At the RPBE level, the (10-11) Pd4GaAl3 surface [#146] (slab: large) shows a RPBE-calculated carbon adsorption energy ΔE_C* of 3.83 eV, a DFT-RPBE CH3 adsorption energy of 0.74 eV and a ΔE_C* − ΔE_CH3* from RPBE of 3.09 eV.

At the RPBE level, the (100) CoRu surface [#51] shows a RPBE-calculated hydrogen adsorption energy ΔE_H* of -0.45 eV.

At the r2SCAN+rVV10 level, layered Li2MnO3 [C2/m] shows a formation enthalpy of -2.30 eV atom⁻¹. Experimentally, Li2MnO3 (C2/m) has a formation enthalpy of -1230 kJ/mol (powder, quoted experimental value).

According to r2SCAN, θ-Al2O3 [#12] has a formation enthalpy of -3.30 eV atom⁻¹. Measurements on Al2O3 (phase not stated) find a formation enthalpy of -1676 kJ/mol, or -3.474 eV/atom (298.15 K).

According to r2SCAN, ZnHfTeO6 [#149] has an ε_elec from r2SCAN of 4.13.

According to r2SCAN, the (10-14) surface of Ni3Ga2Si3 [R-3m] (no spin) has a WF of 4.61 eV.

According to r2SCAN, Mg4Zn3O7 [#65] has a theoretical density of 5.07 g/cm^3, a signed distance to the hull of all other phases (positive above) of 40 meV atom⁻¹ and an E_coh per atom of 4.58 eV atom⁻¹.

According to r2SCAN, the (001) surface of Cs2Rb6K6Si4Te3F24 [I-4m2] (remark: about 0.5 eV less on a face of like energy) has a semilocal electron affinity χ = E_vac − EC of 0.82 eV and an ionisation energy I at the semilocal level of 3.52 eV.

At the r2SCAN+U level, NaCrV4O12 [C2/c] shows a theoretical density of 3.88 g/cm^3 and a signed distance to the hull of all other phases (positive above) of 16 meV atom⁻¹.

According to r2SCAN, against HSE06's band edges, Be on Al's site in Cs3RbTlAl3S8 [C2] has an energy of the defect's acceptor level (E_VBM = 0) of 1.43 eV and an ionisation energy of the defect's deepest level with respect to the closer band edge of 1.43 eV.

At the RPBE level, the (010) Cu5Hg2BeGe2Te10 surface [#5] shows a RPBE-calculated hydrogen adsorption energy ΔE_H* of 1.03 eV, a DFT-RPBE CO adsorption energy of -0.45 eV and a ΔE_H* − ΔE_CO* from RPBE of 1.48 eV.

According to r2SCAN, YNiSi [Pnma] has a formation enthalpy of -0.83 eV atom⁻¹.

According to r2SCAN, CaTbGe3 [#59] (remark: 4f moments left out) has a net magnetic moment μ of 0.00 Bohr magnetons per atom.

According to r2SCAN, CsTa3Mo6Si18N36 [P-6m2] has a formation enthalpy of -1.15 eV atom⁻¹.

According to r2SCAN+rVV10, CsCuSnS3 [#17] has a formation enthalpy of -0.76 eV atom⁻¹.

At the r2SCAN level, Pt2Sb [#62] shows a theoretical density of 15.66 g/cm^3, a signed distance to the hull of all other phases (positive above) of 124 meV atom⁻¹, an E_coh per atom of 4.85 eV atom⁻¹ and a DOS at the Fermi level of 0.39 per eV per atom.

According to r2SCAN+rVV10, Li4GeTeSe3 [#31] has a G of 13 GPa and a Young's modulus E of 32 GPa.

According to r2SCAN+D4, BiPtTe [#11] has a G of 19 GPa and a Young's modulus E of 51 GPa.

At the the study of doping limits (r2SCAN+rVV10, against HSE06's band edges) level, rock-salt BaS [Fm-3m] shows a VBM-referenced Fermi energy at the hole-doping limit of -0.17 eV and an n-type doping limit below the CBM of -1.64 eV.

At the r2SCAN level, Ti3Ni [P42/nbc] shows a largest local moment of 0.40 μB, a saturation magnetization of 0.00 T, an absolute spin polarisation at the Fermi level of 0.00 % and an energy of the lowest non-ferromagnetic order relative to the ferromagnetic state of -6 meV per magnetic atom.

According to r2SCAN+rVV10, the (001) surface of ramsdellite MnO2 [Pnma] has a semilocal electron affinity χ = E_vac − EC of 6.31 eV and an ionisation energy I at the semilocal level of 7.73 eV. As measured, MnO2 (β, P42/mnm) has an electron affinity of 5.29 eV (pyrolytic, high vacuum after heat treatment).

According to r2SCAN, InAlP2 [Cm] has a calculated electronic band gap of 1.92 eV. Experimentally, In0.5Al0.5P (zincblende random alloy, F-43m) has a smallest direct gap of 2.6 eV (film, low-temperature optical absorption).

According to r2SCAN, the (012) Na3BO3 surface [#14] has a surface energy σ of 0.62 J/m^2.

According to r2SCAN, a neutral v_Si center in V2SiO4 [#62] has a change in net magnetic moment per vacancy of 2 μB.